DFT results

PBEsol run on Mg5PdIn (space group P4/mmm) (remark: without LO-TO splitting) finished: top zone-centre optical mode = 269 cm-1
PBEsol run on trigonal Sc2N3 (space group P-3m1) (remark: doubtful; without LO-TO splitting) finished: top zone-centre optical mode = 473 cm-1
MACE-MPA-0 (machine-learned potential) run on tetragonal ThCuNO (space group P4/nmm) (remark: without LO-TO splitting) finished: top zone-centre optical mode = 522 cm-1
PBEsol run on cubic dinickel silicide (space group Fm-3m), cell parameters taken from Pd2Si (remark: without LO-TO splitting) finished: top zone-centre optical mode = 261 cm-1
SevenNet-l3i5 (machine-learned potential) run on orthorhombic SrCaAuN (space group Cmcm) (remark: without LO-TO splitting) finished: top zone-centre optical mode = 372 cm-1
SevenNet-0 (machine-learned potential) run on CsBe4As3 (space group P4/mmm) (remark: without LO-TO splitting) finished: top zone-centre optical mode = 471 cm-1
HSE06 run on tetragonal LaSr3Pd (space group I4mm) (remark: without LO-TO splitting) finished: top zone-centre optical mode = 141 cm-1
PBEsol run on cubic TiCuPtAl (space group F-43m) (remark: without LO-TO splitting) finished: top zone-centre optical mode = 286 cm-1
MEAM (force field) run on MnNi5 (space group Cmmm) (remark: without LO-TO splitting) finished: top zone-centre optical mode = 317 cm-1
PET-OMAD-S (machine-learned potential) run on tetragonal Sc4Pd4Cu4Ga2AlIn (space group I-42m) (remark: without LO-TO splitting) finished: top zone-centre optical mode = 288 cm-1
HSE06 run on HfPdNiGa (space group F-43m) (remark: without LO-TO splitting) finished: top zone-centre optical mode = 164 cm-1
HSE06 run on orthorhombic TiIr2 (space group Cmmm) (remark: without LO-TO splitting) finished: top zone-centre optical mode = 322 cm-1
SevenNet-0 (machine-learned potential) run on tetragonal BeMg3Te4 (space group P-4m2) (remark: without LO-TO splitting) finished: top zone-centre optical mode = 436 cm-1
HSE06+D3 run on CO2 (space group P42/mnm), at 4 GPa (remark: without LO-TO splitting) finished: top zone-centre optical mode = 2443 cm-1; vs experimental value: CO2 (alpha-CO2 (cubic), Pa-3): highest zone-centre phonon 2344 cm⁻¹ (film, 65 K, infrared transmission spectroscopy)
PBEsol run on Mn6Te5S (space group R32) (remark: not the ground state; without LO-TO splitting) finished: top zone-centre optical mode = 233 cm-1
HSE12s run on Nb3Mo5 (space group P4/mmm) (remark: without LO-TO splitting) finished: top zone-centre optical mode = 284 cm-1
PET-OMat-S (machine-learned potential) run on tetragonal CuAl8 (space group I4/mmm) (remark: without LO-TO splitting) finished: top zone-centre optical mode = 304 cm-1
MACE-MPA-0 (machine-learned potential) run on cubic Ca2YSbO6 (space group Fm-3m) (remark: without LO-TO splitting) finished: top zone-centre optical mode = 812 cm-1
HSE06 run on tetragonal FeAlGe (space group I4mm) (remark: without LO-TO splitting) finished: top zone-centre optical mode = 406 cm-1
MACE-MPA-0 (machine-learned potential) run on monoclinic Fe2Pd8Pt (space group C2/m) (remark: without LO-TO splitting) finished: top zone-centre optical mode = 209 cm-1
GAM run on orthorhombic KNaNb2Se6 (space group Cmm2) (remark: doubtful: it relaxed to a cell whose proportions differ from the given one's by over 8%; without LO-TO splitting) finished: top zone-centre optical mode = 314 cm-1
PET-OMat-S (machine-learned potential) run on Ba2Pt3AuSn4 (space group P-4m2) (remark: without LO-TO splitting) finished: top zone-centre optical mode = 156 cm-1
PBEsol run on rhombohedral zinc metastannate (space group R32) (remark: without LO-TO splitting) finished: top zone-centre optical mode = 642 cm-1
SevenNet-0 (machine-learned potential) run on monoclinic Cu4Ba2SrCaBi4 (space group C2/m) (remark: without LO-TO splitting) finished: top zone-centre optical mode = 145 cm-1
MACE-MPA-0 (machine-learned potential) run on tetragonal CuW8 (space group I4/mmm) (remark: without LO-TO splitting) finished: top zone-centre optical mode = 166 cm-1
PBEsol run on monoclinic Ga2SSeTe (space group Cm) (remark: without LO-TO splitting) finished: top zone-centre optical mode = 328 cm-1
PBEsol run on tetragonal Mg2ZnS2Se (space group I4mm) (remark: without LO-TO splitting) finished: top zone-centre optical mode = 305 cm-1
PBEsol run on HfIrNi (space group Cmcm) (remark: without LO-TO splitting) finished: top zone-centre optical mode = 262 cm-1
SG4 run on trigonal YLuLa2O6 (space group P-3m1) (remark: without LO-TO splitting) finished: top zone-centre optical mode = 571 cm-1
rVV10 run on triclinic C12H4I4Te2S4 (space group P-1) (remark: without LO-TO splitting) finished: top zone-centre optical mode = 3131 cm-1
MACE-MPA-0 (machine-learned potential) run on MoMn3 (space group Cmcm) (remark: without LO-TO splitting) finished: top zone-centre optical mode = 209 cm-1
SevenNet-l3i5 (machine-learned potential) run on cubic PbMgYTaO6 (space group F-43m) (remark: without LO-TO splitting) finished: top zone-centre optical mode = 820 cm-1